Computed values

Y4As2O3 (space group P-6m2, #187) by MACE-MPA-0+D3(BJ) (machine-learned potential) => Hill shear modulus 20.71 GPa, Hill-averaged Young's modulus 58.23 GPa, elastic stiffness constant C11 146.5 GPa, elastic stiffness constant C12 78.06 GPa, elastic stiffness constant C13 71.07 GPa, elastic stiffness constant C33 195.4 GPa
MnTe2 (space group Pa-3, #205) by HSE03 => largest atomic spin magnetic moment 1.241 μ_B; vs experiment: ordered moment = 4.28 μB (for Mn, at 4 K)
ZnSnO2 (space group P4mm, #99) by PBE+D3(BJ) (remark: doubtful: the cell is unstable against strain in DFT) => elastic stiffness constant C11 90.80 GPa, elastic stiffness constant C12 84.12 GPa, elastic stiffness constant C13 9.74 GPa, elastic stiffness constant C33 20.45 GPa, elastic stiffness constant C44 -5.16 GPa
In2SbCl (space group R-3m, #166), under 2 GPa by PBEsol => calculated band-gap energy 0.00 eV
NaMoO3 (space group R-3c, #167), R3c starting geometry by PET-MAD-S 1.6 (machine-learned potential) => volume per atom 11.4 Å³ per atom
MnS (space group Cmc21, #36), -0.5% [001] uniaxial strain by vdW-DF-cx => magnetic moment per atom 0.00 μB/atom
Sn2ZrPtS4Se4, sheet, uniaxial ΔL/L0 = +0.75% along the in-plane direction orthogonal to a shortest lattice vector by PBEsol => CBM depth below vacuum 5.29 eV
Cd4STe3 (space group Pmm2), on the lattice of Hg4STe3 by PBEsol => Debye temperature from elastic constants 173.3 K
ordered Ga0.5Al0.5N (space group P3m1, #156) by PBE => volume per atom 11.2 Å³ per atom
Ti2GaAl (space group P4/mmm) by rVV10 => mean density of states in a window of roughly ±0.2 eV centred on EF 0.821 states/eV per atom, average vF 3.479 10⁵ m/s
RuCoNi2Si8 (space group R3m) by SevenNet-0 (machine-learned potential) => lowest zone-centre optic mode frequency (negative when imaginary) 41.69 1/cm
NaCdSb (space group Pnma) by r2SCAN => largest Cd–ligand distance in the first coordination shell 2.991 Å
ScInAl2N4 (space group P3m1, #156) by PBEsol => static k value 11.3
Hf2CoPt2Si4 (space group Imm2, #44), keeping the Hf2CoNi2Si4 lattice by PBEsol => mean density of states in a window of roughly ±0.2 eV centred on EF 0.514 states/eV per atom
PdNi3Si8 (space group Cmmm, #65) by MACE-MPA-0 (machine-learned potential) => ΔEf -0.29 eV per atom
LiAg2As (space group Fm-3m, #225) by PBE => mean density of states in a window of roughly ±0.2 eV centred on EF 0.139 states/eV per atom
SnGeS2, sheet by LDA => calculated smallest direct gap 1.391 eV
ordered W0.5Mo0.5Al2 (space group F222, #22) by EAM (force field) (remark: doubtful: it relaxed to a cell whose proportions differ from the given one's by over 8%; without LO-TO splitting) => highest optical phonon frequency at Γ 324 1/cm
ordered InP0.75As0.25 (space group P-4m2, #115) by r2SCAN (remark: without LO-TO splitting) => highest optical phonon frequency at Γ 327 1/cm
ScCu2InS4 (space group I-4, #82) by PBEsol => volume per atom 20.6 Å³ per atom
WTe2, sheet, +4% uniaxial strain in its plane, at right angles to a shortest lattice vector by MS2 => electron work function 4.51 eV
AlBN2 (space group P-62m, #189), under 4 GPa by LDA => volume per atom 9.8 Å³ per atom
Pb2FeTaO6 (space group P4/mmm, #123) by LDA (remark: not the ground state) => magnetic moment per atom 0.32 μB/atom
InPO4 (space group P3121) by PBEsol => density 4.135 g/cm3, ⟨dNN⟩ 1.629 Å, a-axis lattice constant 4.981 Å, c lattice constant 11.77 Å, average distance from the In site to its 4 nearest neighbors 2.043 Å; vs experiment: InPO4 (Cmcm): density = 4.9 g/cm³
tsumoite (BiTe), under biaxial strain of -1% in the (0001) plane by PBE+D3(BJ) => a-axis lattice constant 4.373 Å, c lattice constant 24.05 Å, density 8.417 g/cm3, ⟨dNN⟩ 3.089 Å, shortest Te–X distance (X in the first shell) 3.061 Å, largest Te–ligand distance in the first coordination shell 3.237 Å; vs experiment: unstrained BiTe (P-3m1): a = 6.47 Å (298 K); unstrained BiTe (tsumoite, P-3m1): density = 8.16 g/cm³ (natural mineral, directly measured)
LaPt5 (space group P6/mmm, #191) by rev-vdW-DF2 => mean density of states in a window of roughly ±0.2 eV centred on EF 0.717 states/eV per atom
Al3Ir (space group P63/mmc, #194) by PBE => lowest zone-centre optic mode frequency (negative when imaginary) 103.6 1/cm
ordered Zr0.5Ti0.5Se2, sheet, biaxially strained in plane by -1% by PBEsol => mean density of states in a window of roughly ±0.2 eV centred on EF 0.197 states/eV per atom, elastic strain energy 2.153 meV/atom, mean in-plane stress (σxx + σyy)/2 (negative in compression) -0.848 N/m
VNi3Te8, sheet by PBEsol (remark: not the ground state) => electron work function 4.54 eV
SnSiO4 (space group Cmmm) by PBE (remark: without LO-TO splitting) => highest optical phonon frequency at Γ 802 1/cm
TiO2 (space group P3221, #154) by PBEsol => volume per atom 19.7 Å³ per atom; vs experiment: TiO2 (P42/mnm): volume = 10.41 Å³/atom (diffraction)
ZrTe2, sheet, biaxially strained in plane by +1.5% by PBEsol (remark: without LO-TO splitting) => highest optical phonon frequency at Γ 208 1/cm